{"formula": "CdZnSeTe", "sg": "Pmm2, orthorhombic", "xc": "GLLB-SC", "effective mass of electrons [m0]": 0.10}
{"formula": "CoCdO3", "sg": "P4/mmm, tetragonal", "case": "P = 6 GPa", "xc": "PBEsol", "density of electronic states g(E) within roughly 0.2 eV on either side of the Fermi level [states/eV per atom]": 0.621, "spin polarization near the Fermi level [%]": -74.47, "maximum local spin moment [μB]": 1.643}
{"formula": "GaScCu2O4", "sg": "P-3m1, trigonal", "xc": "PBE0", "calculated band gap [eV]": 2.61}
{"formula": "W3MoSe8", "sg": "Pmm2", "case": "+0.75% biaxial strain in the (010) plane", "xc": "vdW-DF", "calculated band gap [eV]": 0.84}
{"formula": "ψ-In2Au3", "case": "+0.5% strain applied along the [11-20] axis", "xc": "PBE", "V/N [A^3/atom]": 22.0}
{"formula": "Hf3SnO8", "sg": "P-4m2", "case": "at 6 GPa", "xc": "r2SCAN", "effective mass of electrons [m0]": 0.47}
{"formula": "Co3NiCu2", "sg": "Cm", "xc": "RPBE", "net magnetic moment μ [μ_B/atom]": 0.94}
{"formula": "Mg3Se2S", "sg": "Cmc2_1, orthorhombic", "case": "(010) plane strained biaxially by +0.5%", "xc": "PBEsol", "hole effective mass m_h* harmonically averaged over directions [m0]": 0.616, "E(ε) − E(0) [meV per atom]": 0.241, "half-trace of the in-plane stress tensor (compression negative) [GPa]": 0.327}
{"formula": "TiMnCl6", "case": "ultrathin sheet, under an in-plane biaxial strain of +2.4%", "xc": "PBEsol", "calculated band gap [eV]": 0.62}
{"formula": "Hf5CN4", "sg": "R-3m, rhombohedral", "xc": "PBEsol", "enthalpy of formation [eV per atom]": -1.81}
{"formula": "NiAs-type CrSb", "sg": "P63/mmc", "case": "no spin", "xc": "PBEsol", "remark": "doubtful", "energy referenced to the state obtained from a ferromagnetic (FM) initial guess [meV per Cr atom]": 268.9}
{"formula": "Ga4YN5", "sg": "R-3m, rhombohedral", "xc": "PET-MAD-S 1.6 (machine-learned potential)", "min. optical phonon freq. at Γ (imag. as negative) [cm⁻¹]": 81.61}
{"formula": "VCoSi", "sg": "F-43m", "case": "+1% biaxial strain in the (001) plane", "xc": "GW (G0W0@PBE)", "calculated smallest direct gap [eV]": 1.607}
{"formula": "face-centered cubic cadmium", "case": "P = 8 GPa", "xc": "PBE", "V/N [A^3/atom]": 20.1, "observed": "Cd (P63/mmc) at ambient pressure: volume 21.59 Å³/atom (diffraction)"}
{"formula": "NbTaN2", "sg": "P-6m2, hexagonal", "case": "(11-20) plane strained biaxially by +3%", "xc": "PBE", "cell parameter a [Å]": 3.031, "lattice parameter c [Å]": 5.766, "volumetric mass density [g/cm3]": 11.19, "mean nearest-neighbour distance [Å]": 2.234, "shortest center-to-vertex distance in the N coordination polyhedron [Å]": 2.231, "maximum first-shell N–neighbour separation r_max [Å]": 2.288}
{"formula": "cubic barium zirconate", "sg": "Pm-3m, cubic", "case": "(110) plane strained biaxially by +2%", "xc": "PBE0", "calculated smallest direct gap [eV]": 5.423, "observed": "unstrained BaZrO3 (cubic perovskite, Pm-3m): smallest direct gap 4.89 eV (UV-visible transmittance)"}